First-principles data

Task: estimate the GGA-PBE result for In3NTe3 (space group P-62m, hexagonal).
Answer: ΔH_f 0.16 eV per atom

Q: What does DFT-LDA give for CaAl2HfO6 (space group P4/mmm) (remark: doubtful: it includes the strain energy of another functional's geometry)?
A: The ΔH_f is -3.29 eV per atom.

Task: estimate the rSCAN result for Pb4Se3S (space group Pm-3m, cubic).
Answer: ΔH_f -0.67 eV per atom

Task: estimate the PET-OMAD-S (machine-learned potential) result for an ultrathin sheet of GeAs2STe3.
Answer: ΔH_f -0.05 eV per atom

Q: What does GGA-PBEsol give for ZnGeN2 (space group P3m1, trigonal)?
A: The ΔH_f is -0.31 eV per atom.

Task: estimate the GGA-PBEsol result for ReGa2 (space group P63/mmc) (remark: doubtful: it includes the strain energy of another functional's geometry).
Answer: ΔH_f 0.36 eV per atom

Measurements on FePt (P4/mmm) find a formation enthalpy of -45.9 kJ/mol (give or take 0.02).
Task: estimate the r²SCAN result for fct FePt (remark: doubtful: it includes the strain energy of another functional's geometry).
Answer: ΔH_f -0.31 eV per atom

Measurements on Ti2O3 (R-3c) find a formation enthalpy of -1520.9 kJ/mol (β, 298 K).
Q: What does vdW-DF-C09 give for corundum-type Ti2O3 (remark: doubtful: it includes the strain energy of another functional's geometry)?
A: The ΔH_f is -3.33 eV per atom.

Q: What does GGA-PBEsol give for CrNbCN (space group R3m, rhombohedral) (remark: doubtful: it includes the strain energy of another functional's geometry)?
A: The ΔH_f is -0.60 eV per atom.

Task: estimate the PET-OMat-S (machine-learned potential) result for SnSi4C5 (space group R3m, rhombohedral).
Answer: ΔH_f 0.05 eV per atom

Q: What does PET-OMAD-S (machine-learned potential) give for HfTa2Nb2C5 (space group P-1, triclinic) (ordered variant in P-1)?
A: The ΔH_f is -0.76 eV per atom.

Q: What does MACE-MPA-0 (machine-learned potential) give for WCrSb2 (space group P-6m2) (remark: not the ground state; doubtful: it relaxed to a cell whose proportions differ from the given one's by over 8%)?
A: The ΔH_f is 0.48 eV per atom.

Task: estimate the PET-MAD-S 1.6 (machine-learned potential) result for Hf3Mo3C2N4 (space group P3m1, trigonal).
Answer: ΔH_f -0.77 eV per atom

Q: What does GGA-PBEsol give for GaBAsSb (space group Pmm2)?
A: The ΔH_f is 0.18 eV per atom.

Q: What does GGA-PBEsol give for FePtNi2 (space group C2/m, monoclinic) (remark: doubtful: it includes the strain energy of another functional's geometry)?
A: The ΔH_f is -0.05 eV per atom.

Task: estimate the GGA-PBE result for PbZrO3 (space group P4mm) (remark: doubtful: it includes the strain energy of another functional's geometry).
Answer: ΔH_f -2.47 eV per atom

Q: What does r²SCAN+rVV10 give for B3N2As (space group P-6m2, hexagonal)?
A: The ΔH_f is 0.37 eV per atom.

Q: What does DFT-LDA give for Sn2O3 (space group Cmcm)?
A: The ΔH_f is -1.66 eV per atom.

Q: What does GGA-PBE give for Sc2InGaO6 (space group R3, rhombohedral) (ordering with R3 symmetry, 12% of pairs unlike)?
A: The ΔH_f is -2.58 eV per atom.

In the lab, GaSb (F-43m) shows a formation enthalpy of -41.8 kJ/mol, or -0.217 eV/atom (298 K).
Task: estimate the rev-vdW-DF2 result for GaSb (space group Pa-3, cubic).
Answer: ΔH_f -0.05 eV per atom

In the lab, TiFe2 (P63/mmc) shows a formation enthalpy of -81.6 kJ/mol (298 K, solution calorimetry in liquid Al).
Task: estimate the GGA-PBE result for C14 Laves phase TiFe2 (remark: doubtful).
Answer: ΔH_f -0.29 eV per atom

Q: What does GGA-PBEsol give for CsGeBrI2 (space group Cm, monoclinic)?
A: The ΔH_f is -1.09 eV per atom.

As measured, Li3AlN2 (cubic, Ia-3) has a formation enthalpy of -567.8 kJ/mol (298 K, oxide melt solution calorimetry).
Task: estimate the PET-OMat-S+D3(BJ) (machine-learned potential) result for Li3AlN2 (space group I4_1/amd, tetragonal).
Answer: ΔH_f -0.62 eV per atom

Q: What does GGA-PBE give for Fe4Co8GaSi3 (space group R-3m, rhombohedral)?
A: The ΔH_f is -0.33 eV per atom.

Q: What does DFT-LDA give for GeCO4 (space group F-43m)?
A: The ΔH_f is -1.22 eV per atom.

Q: What does DFT-LDA give for Al2PAs (space group R3m, rhombohedral)?
A: The ΔH_f is -0.54 eV per atom.

Task: estimate the SevenNet-l3i5 (machine-learned potential) result for CrMnBi2 (space group Pnnm, orthorhombic).
Answer: ΔH_f 0.24 eV per atom

Q: What does GGA-PBEsol give for NaLaS2 (space group I41/amd)?
A: The ΔH_f is -1.86 eV per atom.

Experimentally, KN3 (I4/mcm) has a formation enthalpy of -0.00363 eV/atom (298 K).
Q: What does PET-OMAD-S (machine-learned potential) give for KN3 (space group P4/mmm, tetragonal)?
A: The ΔH_f is -0.24 eV per atom.

Q: What does PET-MAD-S 1.6 (machine-learned potential) give for In5P4As (space group R3m, rhombohedral)?
A: The ΔH_f is -0.37 eV per atom.

Task: estimate the DFT-LDA result for Mo3AgS3 (space group P6_3/m, hexagonal).
Answer: ΔH_f -0.53 eV per atom

Q: What does WC give for IrPt2NiGe2 (space group P-4m2, tetragonal) (remark: doubtful: it includes the strain energy of another functional's geometry)?
A: The ΔH_f is -0.29 eV per atom.